Q: What does LDA give for a CoNi2Si6(10-10) slab (No. 164) (9.8 Å thick)?
A: The work function Φ is 4.9 eV.

Task: estimate the PBEsol result for a (001) film of CoPd (about 9 Å thick ({311} on the underlying cubic axes)).
Answer: work function Φ 4.9 eV

Task: estimate the LDA result for a freestanding sheet of HfSnSe2Te2 (No. 6) (thickness 1 layer) (remark: doubtful).
Answer: work function Φ 5.6 eV

Q: What does RPBE give for a rock-salt TaC(110) slab (7.9 Å thick)?
A: The work function Φ is 3.8 eV.
As measured, TaC (Fm-3m) has a work function of 3.7 eV (vacuum work function).

Task: estimate the revPBE result for a freestanding sheet of VWS2Se2 (remark: doubtful).
Answer: work function Φ 5.6 eV

Task: estimate the r²SCAN result for an AlBP2(010) slab (No. 8) (5.0 Å thick).
Answer: work function Φ 5.1 eV

Task: estimate the optB86b-vdW result for a TiCrC2(11-20) slab (No. 166) (7.3 Å thick) (remark: doubtful).
Answer: work function Φ 4.6 eV

Task: estimate the PBEsol result for a P-on-S substitution (P(S)) in a sheet of GeS (substitution level 1/16).
Answer: work function Φ 4.7 eV

Task: estimate the PBEsol result for a CrMnAs2(010) slab (No. 26) (12.2 Å thick).
Answer: work function Φ 3.9 eV

Q: What does PBEsol give for a NbAs2(100) slab (No. 12) (8.1 Å thick)?
A: The work function Φ is 4.6 eV.

Q: What does PBEsol give for a (100)-oriented film of TaGa2Al (≈8 Å thick, Al → In substitution at the outermost Al sites)?
A: The work function Φ is 4.5 eV.

Task: estimate the PBE result for the (010) surface of Cu2SnS3 (Cc) (11.6 Å film) (remark: doubtful: the cells may differ in a second way, such as a distortion that only some of them made, so their differences needn't come from the stated change).
Answer: work function Φ 4.9 eV

Task: estimate the LDA result for the (010) surface of lautite (CuAsS) (Pnma) (3.8 Å film).
Answer: work function Φ 5.3 eV

Q: What does vdW-DF-cx give for a freestanding sheet of VSe2 (No. 164) (N = 2 layers) (remark: doubtful)?
A: The work function Φ is 5.2 eV.
In experiments on VSe2 (P-3m1), the work function is 5 eV (film, 1 layer, 300 K, synchrotron photoemission).

Task: estimate the PBE result for a (111) film of Co (about 10 Å thick, with Ru for the outermost Co).
Answer: work function Φ 5.2 eV

Task: estimate the PBE result for the (001) surface of RuNiGeSi (P21) (4.8 Å film).
Answer: work function Φ 4.8 eV